First-principles data

Ti2NbAl5 (I4/mmm)
functional: PET-OMAD-S (machine-learned potential)
shear modulus (Hill average): 74.84 GPa
Young's modulus (Hill average): 183.8 GPa
elastic constant C11: 182.7 GPa
elastic constant C12: 73.63 GPa
elastic constant C13: 78.11 GPa
elastic constant C33: 189.6 GPa

SnTiS2Se2 (P3m1), at 6 GPa
functional: r²SCAN+rVV10
lattice constant a: 3.549 Å
lattice constant c: 22.35 Å
density: 5.295 g/cm³
mean distance to the nearest neighbour: 2.511 Å
shortest distance from S to its first shell of neighbours: 2.411 Å
longest distance from S to its first shell of neighbours: 2.532 Å

NbAl (Fd-3m)
functional: PBEsol
lowest optical phonon at the zone centre (negative if imaginary): 198.4 cm⁻¹

Zr3S2Se4 (P-3m1), +1% biaxial strain in the (0001) plane
functional: rVV10
remark: without LO-TO splitting
highest zone-center phonon: 298 cm-1

HfO2 (Pmn2_1)
functional: r²SCAN
volume: 11.1 Å³/atom
experiment: HfO2 (P21/c): volume 11.53 Å³/atom (diffraction)

Nb2O5 (P2_1/m)
functional: r²SCAN+D3(BJ)
volume: 12.5 Å³/atom
experiment: Nb2O5 (C2/c): volume 11.91 Å³/atom (diffraction)

Ca2HfZrSb2P2 (P2/m)
functional: MS-PBEl
calculated band gap: 0.00 eV

Cs2Na2OAt2 (I4/mmm)
functional: PBEsol
formation energy: -1.27 eV/atom

Nb2AuC (R-3m), (10-10) in-plane biaxial strain of +0.5%
functional: r²SCAN
volume: 15.1 Å³/atom

Li4Cl3Br (Pm-3m)
functional: HSE06
calculated band gap: 7.32 eV

TlNO3 (R3m)
functional: optB86b-vdW
remark: doubtful: it relaxed to a cell whose proportions differ from the given one's by over 8%
electron effective mass: 1.62 m_e

NiAs-type NbS, relaxed from the NiAs structure type
functional: PBEsol
volume: 15.1 Å³/atom
experiment: volume 15.42 Å³/atom (diffraction)

Ga2Al3Sb3As2 (Imm2)
functional: PBEsol
formation energy: -0.21 eV/atom

AlGe3C3N (Pm)
functional: HISS
bulk modulus: 212 GPa

Lu2SSeH2 (P-3m1)
functional: r²SCAN
volume: 14.8 Å³/atom

TiSi2C3 (P6_3mc)
functional: GLLB-SC
hole mass (harmonic mean over directions): 0.619 m_e

Cr2AlB (P6_3/mmc), +1.6% axial strain along [11-20] at fixed cross-section
functional: SevenNet-0 (machine-learned potential)
energy relative to the unstrained cell: 2.690 meV/atom
uniaxial stress, positive in tension: 4.782 GPa

BaAlP2O8 (P-3m1)
functional: HSE06
remark: without LO-TO splitting
highest zone-center phonon: 1093 cm-1

Ti6FeRuRh4 (I4/mmm)
functional: PBEsol
bulk modulus: 212 GPa

TiAu3 (P4/mmm)
functional: EAM (force field)
elastic constant C44: 40.50 GPa
Poisson's ratio (Hill average): 0.415
longitudinal speed of sound in a polycrystal: 3.392 km/s
transverse speed of sound in a polycrystal: 1.295 km/s
elastic Debye temperature: 168.6 K

TiV (Pm-3m)
functional: MACE-MPA-0 (machine-learned potential)
remark: not the ground state
bulk modulus: 93 GPa

Y2SeS (R3m)
functional: MACE-MPA-0 (machine-learned potential)
bulk modulus: 82 GPa

Ga2Se2Te (I4_1md), -2% uniaxial deformation along [001]
functional: r²SCAN
lattice constant a: 7.367 Å
lattice constant c: 10.61 Å
density: 4.904 g/cm³
mean distance to the nearest neighbour: 2.446 Å
shortest distance from Se to its first shell of neighbours: 2.414 Å
longest distance from Se to its first shell of neighbours: 2.471 Å
experiment: unstrained Ga2Se2Te (I41md): a = 7.261, c = 10.72 Å (diffraction)

Pt (I4/mmm)
functional: r²SCAN
volume: 15.5 Å³/atom
experiment: Pt (Fm-3m): volume 15.09 Å³/atom (diffraction)